Computed values

At the Boltzmann equation in the hybrid HSE06+D3 level, rhombohedral tin sesquioxide (R3̄) (remark: relaxed again to a c axis 12% shorter than its try's) shows a coherence (tunnelling) conductivity normalised to total κL at room temperature (HSE06 + BTE) of 1.10 %, a mean relative phonon linewidth at room temperature (BTE, HSE06) of 1.07 % and a directionally averaged HSE06 κL at room temperature of 18.8 W/(m K). According to Boltzmann equation in the hybrid HSE06, rhombohedral Cd₄ZnTe₅ (R3m) has a coherence (tunnelling) conductivity normalised to total κL at room temperature (HSE06 + BTE) of 2.27 %, a max-to-min anisotropy ratio of the phonon thermal conductivity at room temperature from HSE06 BTE calculations of 1.05, a lowest directional lattice thermal conductivity at room temperature from the Boltzmann transport equation with HSE06 of 4.40 W/(m K), a mean phonon Γ/ω (HSE06, 300 K) of 2.1 % and an average lattice thermal conductivity at room temperature from the Boltzmann transport equation (HSE06) of 4.55 W/(m K). According to Boltzmann equation in the hybrid HSE06, orthorhombic MgZnSnO₄ (Imma) has a coherence (tunnelling) conductivity normalised to total κL at room temperature (HSE06 + BTE) of 1.80 %, a maximum-to-minimum directional phonon thermal conductivity ratio at room temperature from HSE06 of 1.39, a κL along the lowest-κL direction (HSE06, 300 K) of 16.54 W/(m K), a mean phonon Γ/ω (HSE06, 300 K) of 1.2 % and an average lattice thermal conductivity at room temperature from the Boltzmann transport equation (HSE06) of 18.98 W/(m K). According to Boltzmann equation in the hybrid HSE06, Na2Se2O7 (P-1) has a coherence (tunnelling) conductivity normalised to total κL at room temperature (HSE06 + BTE) of 38.00 %, a max-to-min anisotropy ratio of the phonon thermal conductivity at room temperature from HSE06 BTE calculations of 1.68, a lowest directional lattice thermal conductivity at room temperature from the Boltzmann transport equation with HSE06 of 0.62 W/(m K), a mean relative phonon linewidth at room temperature (BTE, HSE06) of 7.60 % and a directionally averaged HSE06 κL at room temperature of 0.85 W/(m K). At the Boltzmann equation in the hybrid HSE06 level, orthorhombic SrZn₂O₃ (Immm) shows a coherence (tunnelling) conductivity normalised to total κL at room temperature (HSE06 + BTE) of 11.81 %, a maximum-to-minimum directional phonon thermal conductivity ratio at room temperature from HSE06 of 1.18, a κL along the lowest-κL direction (HSE06, 300 K) of 3.64 W/(m K), a mean phonon Γ/ω (HSE06, 300 K) of 5.6 % and an average lattice thermal conductivity at room temperature from the Boltzmann transport equation (HSE06) of 4.00 W/(m K). According to Boltzmann equation in the hybrid HSE06, monoclinic Au₃SnAs₇ (P2₁/m) has a coherence (tunnelling) conductivity normalised to total κL at room temperature (HSE06 + BTE) of 7.26 % and a mean phonon Γ/ω (HSE06, 300 K) of 2.4 %. At the Boltzmann equation in the hybrid HSE06 level, NiV2Te2O10 (P-1) shows a coherence (tunnelling) conductivity normalised to total κL at room temperature (HSE06 + BTE) of 14.90 % and a mean relative phonon linewidth at room temperature (BTE, HSE06) of 2.83 %. At the Boltzmann equation in the hybrid HSE06 level, monoclinic calcium dialuminate (C2/c) shows a coherence (tunnelling) conductivity normalised to total κL at room temperature (HSE06 + BTE) of 7.15 %, a max-to-min anisotropy ratio of the phonon thermal conductivity at room temperature from HSE06 BTE calculations of 1.49, a lowest directional lattice thermal conductivity at room temperature from the Boltzmann transport equation with HSE06 of 8.21 W/(m K), a mean phonon Γ/ω (HSE06, 300 K) of 1.2 % and a directionally averaged HSE06 κL at room temperature of 9.79 W/(m K). At the Boltzmann equation in the hybrid HSE06 level, orthorhombic In₃GeO₆ (Cmc2₁) shows a coherence (tunnelling) conductivity normalised to total κL at room temperature (HSE06 + BTE) of 14.00 % and a mean relative phonon linewidth at room temperature (BTE, HSE06) of 3.90 %. At the Boltzmann equation in the hybrid HSE06 level, hexagonal Sc₃AlN₂ (P6₃/mmc) shows a coherence (tunnelling) conductivity normalised to total κL at room temperature (HSE06 + BTE) of 1.89 % and a mean phonon Γ/ω (HSE06, 300 K) of 2.3 %. According to Boltzmann equation in the hybrid HSE06, hexagonal ScAlCO (P6₃mc) has a coherence (tunnelling) conductivity normalised to total κL at room temperature (HSE06 + BTE) of 0.55 %, a max-to-min anisotropy ratio of the phonon thermal conductivity at room temperature from HSE06 BTE calculations of 1.15, a lowest directional lattice thermal conductivity at room temperature from the Boltzmann transport equation with HSE06 of 24.75 W/(m K), a mean relative phonon linewidth at room temperature (BTE, HSE06) of 0.89 %, an average lattice thermal conductivity at room temperature from the Boltzmann transport equation (HSE06) of 27.26 W/(m K) and an average lattice thermal conductivity at room temperature for a grain size of 20 nm (HSE06) of 8.87 W/(m K). At the Boltzmann equation in the hybrid HSE06 level, cubic spinel zinc gallate shows a coherence (tunnelling) conductivity normalised to total κL at room temperature (HSE06 + BTE) of 3.15 %, a max-to-min anisotropy ratio of the phonon thermal conductivity at room temperature from HSE06 BTE calculations of 1.00, a κL along the lowest-κL direction (HSE06, 300 K) of 23.3 W/(m K), a mean relative phonon linewidth at room temperature (BTE, HSE06) of 1.59 % and an average lattice thermal conductivity at room temperature from the Boltzmann transport equation (HSE06) of 23.34 W/(m K). In experiments on it, the thermal conductivity is 22.1 W/(m K) (single crystal, 295 K, laser flash diffusivity). At the Boltzmann equation in the hybrid HSE06 level, Hf₂AlN MAX phase shows a coherence (tunnelling) conductivity normalised to total κL at room temperature (HSE06 + BTE) of 0.18 % and a mean relative phonon linewidth at room temperature (BTE, HSE06) of 0.55 %. According to Boltzmann equation in the hybrid HSE06, beta-molybdenum disilicide has a coherence (tunnelling) conductivity normalised to total κL at room temperature (HSE06 + BTE) of 1.37 %, a maximum-to-minimum directional phonon thermal conductivity ratio at room temperature from HSE06 of 1.56, a κL along the lowest-κL direction (HSE06, 300 K) of 16.3 W/(m K), a mean phonon Γ/ω (HSE06, 300 K) of 0.4 % and an average lattice thermal conductivity at room temperature from the Boltzmann transport equation (HSE06) of 19.34 W/(m K). Experimentally, MoSi2 (C11b, I4/mmm) has a thermal conductivity of 58.9 W/(m K). According to Boltzmann equation in the hybrid HSE06, tetragonal MgBeTe₂ (I4̄2d) has a coherence (tunnelling) conductivity normalised to total κL at room temperature (HSE06 + BTE) of 1.00 %, a max-to-min anisotropy ratio of the phonon thermal conductivity at room temperature from HSE06 BTE calculations of 1.15, a lowest directional lattice thermal conductivity at room temperature from the Boltzmann transport equation with HSE06 of 14.77 W/(m K), a mean relative phonon linewidth at room temperature (BTE, HSE06) of 0.50 % and a directionally averaged HSE06 κL at room temperature of 16.2 W/(m K). According to Boltzmann equation in the hybrid HSE06, monoclinic lanthanum oxyorthosilicate has a coherence (tunnelling) conductivity normalised to total κL at room temperature (HSE06 + BTE) of 16.30 %, a max-to-min anisotropy ratio of the phonon thermal conductivity at room temperature from HSE06 BTE calculations of 1.36, a lowest directional lattice thermal conductivity at room temperature from the Boltzmann transport equation with HSE06 of 2.54 W/(m K), a mean relative phonon linewidth at room temperature (BTE, HSE06) of 2.64 % and a directionally averaged HSE06 κL at room temperature of 2.98 W/(m K). According to Boltzmann equation in the hybrid HSE06, triclinic Lu₄Hf₃O₁₂ (P1̄) has a coherence (tunnelling) conductivity normalised to total κL at room temperature (HSE06 + BTE) of 21.59 %, a maximum-to-minimum directional phonon thermal conductivity ratio at room temperature from HSE06 of 1.4, a κL along the lowest-κL direction (HSE06, 300 K) of 2.55 W/(m K), a mean phonon Γ/ω (HSE06, 300 K) of 2.8 % and an average lattice thermal conductivity at room temperature from the Boltzmann transport equation (HSE06) of 3.02 W/(m K). At the Boltzmann equation in the hybrid HSE06 level, rhombohedral Al₃O₃N (R3̄m) shows a coherence (tunnelling) conductivity normalised to total κL at room temperature (HSE06 + BTE) of 2.00 %, a max-to-min anisotropy ratio of the phonon thermal conductivity at room temperature from HSE06 BTE calculations of 1.10, a lowest directional lattice thermal conductivity at room temperature from the Boltzmann transport equation with HSE06 of 40.24 W/(m K), a mean relative phonon linewidth at room temperature (BTE, HSE06) of 0.70 % and a directionally averaged HSE06 κL at room temperature of 41.6 W/(m K). According to Boltzmann equation in the hybrid HSE06, trigonal ZnHfN₂ (P3m1) has a coherence (tunnelling) conductivity normalised to total κL at room temperature (HSE06 + BTE) of 2.04 %, a max-to-min anisotropy ratio of the phonon thermal conductivity at room temperature from HSE06 BTE calculations of 1.17, a lowest directional lattice thermal conductivity at room temperature from the Boltzmann transport equation with HSE06 of 9.08 W/(m K), a mean relative phonon linewidth at room temperature (BTE, HSE06) of 2.91 %, an average lattice thermal conductivity at room temperature from the Boltzmann transport equation (HSE06) of 10.08 W/(m K) and an average lattice thermal conductivity at room temperature for a grain size of 20 nm (HSE06) of 3.97 W/(m K). According to Boltzmann equation in the hybrid HSE06, double perovskite Ba₂ScSbO₆ has a coherence (tunnelling) conductivity normalised to total κL at room temperature (HSE06 + BTE) of 3.00 %, a max-to-min anisotropy ratio of the phonon thermal conductivity at room temperature from HSE06 BTE calculations of 1.00, a κL along the lowest-κL direction (HSE06, 300 K) of 8.33 W/(m K), a mean relative phonon linewidth at room temperature (BTE, HSE06) of 1.60 % and an average lattice thermal conductivity at room temperature from the Boltzmann transport equation (HSE06) of 8.33 W/(m K). At the Boltzmann equation in the hybrid HSE06 level, tetragonal Ag₂CdO₄ (I4₁/amd) shows a coherence (tunnelling) conductivity normalised to total κL at room temperature (HSE06 + BTE) of 3.78 %, a max-to-min anisotropy ratio of the phonon thermal conductivity at room temperature from HSE06 BTE calculations of 8.97, a lowest directional lattice thermal conductivity at room temperature from the Boltzmann transport equation with HSE06 of 2.52 W/(m K), a mean relative phonon linewidth at room temperature (BTE, HSE06) of 1.65 % and a directionally averaged HSE06 κL at room temperature of 15.9 W/(m K). At the Boltzmann equation in the hybrid HSE06 level, orthorhombic europium(II) carbonate (Pnma) shows a coherence (tunnelling) conductivity normalised to total κL at room temperature (HSE06 + BTE) of 12.28 % and a mean phonon Γ/ω (HSE06, 300 K) of 5.8 %. At the Boltzmann equation in the hybrid HSE06 level, tetragonal BeCdGe₂P₄ (I4̄) shows a coherence (tunnelling) conductivity normalised to total κL at room temperature (HSE06 + BTE) of 0.25 %, a maximum-to-minimum directional phonon thermal conductivity ratio at room temperature from HSE06 of 1.17, a κL along the lowest-κL direction (HSE06, 300 K) of 19.47 W/(m K), a mean phonon Γ/ω (HSE06, 300 K) of 0.4 % and an average lattice thermal conductivity at room temperature from the Boltzmann transport equation (HSE06) of 21.72 W/(m K). According to Boltzmann equation in the hybrid HSE06, rhombohedral LuAuO₂ (R3̄m) has a coherence (tunnelling) conductivity normalised to total κL at room temperature (HSE06 + BTE) of 0.57 %, a maximum-to-minimum directional phonon thermal conductivity ratio at room temperature from HSE06 of 1.48, a κL along the lowest-κL direction (HSE06, 300 K) of 13.58 W/(m K), a mean phonon Γ/ω (HSE06, 300 K) of 1.4 % and an average lattice thermal conductivity at room temperature from the Boltzmann transport equation (HSE06) of 15.77 W/(m K). According to Boltzmann equation in the hybrid HSE06, AgZn2InTe4 (I-42m) has a coherence (tunnelling) conductivity normalised to total κL at room temperature (HSE06 + BTE) of 1.90 %, a max-to-min anisotropy ratio of the phonon thermal conductivity at room temperature from HSE06 BTE calculations of 1.02, a lowest directional lattice thermal conductivity at room temperature from the Boltzmann transport equation with HSE06 of 4.23 W/(m K), a mean relative phonon linewidth at room temperature (BTE, HSE06) of 1.50 %, an average lattice thermal conductivity at room temperature from the Boltzmann transport equation (HSE06) of 4.28 W/(m K) and an average lattice thermal conductivity at room temperature for a grain size of 20 nm (HSE06) of 1.14 W/(m K). At the Boltzmann equation in the hybrid HSE06 level, pyrochlore dysprosium stannate shows a coherence (tunnelling) conductivity normalised to total κL at room temperature (HSE06 + BTE) of 22.88 %, a max-to-min anisotropy ratio of the phonon thermal conductivity at room temperature from HSE06 BTE calculations of 1.00, a lowest directional lattice thermal conductivity at room temperature from the Boltzmann transport equation with HSE06 of 2.33 W/(m K), a mean relative phonon linewidth at room temperature (BTE, HSE06) of 4.41 %, an average lattice thermal conductivity at room temperature from the Boltzmann transport equation (HSE06) of 2.33 W/(m K) and an average lattice thermal conductivity at room temperature for a grain size of 20 nm (HSE06) of 1.51 W/(m K). According to Boltzmann equation in the hybrid HSE06, half-Heusler TiPtSn has a coherence (tunnelling) conductivity normalised to total κL at room temperature (HSE06 + BTE) of 0.40 %, a max-to-min anisotropy ratio of the phonon thermal conductivity at room temperature from HSE06 BTE calculations of 1.00, a lowest directional lattice thermal conductivity at room temperature from the Boltzmann transport equation with HSE06 of 19.94 W/(m K), a mean relative phonon linewidth at room temperature (BTE, HSE06) of 0.53 % and a directionally averaged HSE06 κL at room temperature of 19.94 W/(m K). At the Boltzmann equation in the hybrid HSE06 level, Mg6Ge2Si (Immm) shows a coherence (tunnelling) conductivity normalised to total κL at room temperature (HSE06 + BTE) of 4.89 %, a max-to-min anisotropy ratio of the phonon thermal conductivity at room temperature from HSE06 BTE calculations of 1.19, a κL along the lowest-κL direction (HSE06, 300 K) of 5.67 W/(m K), a mean relative phonon linewidth at room temperature (BTE, HSE06) of 1.31 % and an average lattice thermal conductivity at room temperature from the Boltzmann transport equation (HSE06) of 6.28 W/(m K). According to Boltzmann equation in the hybrid HSE06, Lu2TiO5 (Ama2) has a coherence (tunnelling) conductivity normalised to total κL at room temperature (HSE06 + BTE) of 7.56 %, a maximum-to-minimum directional phonon thermal conductivity ratio at room temperature from HSE06 of 1.7, a κL along the lowest-κL direction (HSE06, 300 K) of 4.26 W/(m K), a mean phonon Γ/ω (HSE06, 300 K) of 3.4 % and an average lattice thermal conductivity at room temperature from the Boltzmann transport equation (HSE06) of 5.30 W/(m K). According to Boltzmann equation in the hybrid HSE06, Mg2CdZnO4 (I-42m) has a coherence (tunnelling) conductivity normalised to total κL at room temperature (HSE06 + BTE) of 0.97 %, a max-to-min anisotropy ratio of the phonon thermal conductivity at room temperature from HSE06 BTE calculations of 1.68, a lowest directional lattice thermal conductivity at room temperature from the Boltzmann transport equation with HSE06 of 16.63 W/(m K), a mean relative phonon linewidth at room temperature (BTE, HSE06) of 0.86 % and a directionally averaged HSE06 κL at room temperature of 24.2 W/(m K). According to Boltzmann equation in the hybrid HSE06, zinc blende GeSi has a coherence (tunnelling) conductivity normalised to total κL at room temperature (HSE06 + BTE) of 0.00 %, a max-to-min anisotropy ratio of the phonon thermal conductivity at room temperature from HSE06 BTE calculations of 1.00, a lowest directional lattice thermal conductivity at room temperature from the Boltzmann transport equation with HSE06 of 136.17 W/(m K), a mean relative phonon linewidth at room temperature (BTE, HSE06) of 0.10 % and a directionally averaged HSE06 κL at room temperature of 136.17 W/(m K). According to Boltzmann equation in the hybrid HSE06, trigonal GaSiO₃ (P3̄1m) has a coherence (tunnelling) conductivity normalised to total κL at room temperature (HSE06 + BTE) of 1.01 %, a max-to-min anisotropy ratio of the phonon thermal conductivity at room temperature from HSE06 BTE calculations of 1.65, a lowest directional lattice thermal conductivity at room temperature from the Boltzmann transport equation with HSE06 of 30.97 W/(m K), a mean relative phonon linewidth at room temperature (BTE, HSE06) of 0.71 %, an average lattice thermal conductivity at room temperature from the Boltzmann transport equation (HSE06) of 44.29 W/(m K) and an average lattice thermal conductivity at room temperature for a grain size of 20 nm (HSE06) of 6.59 W/(m K).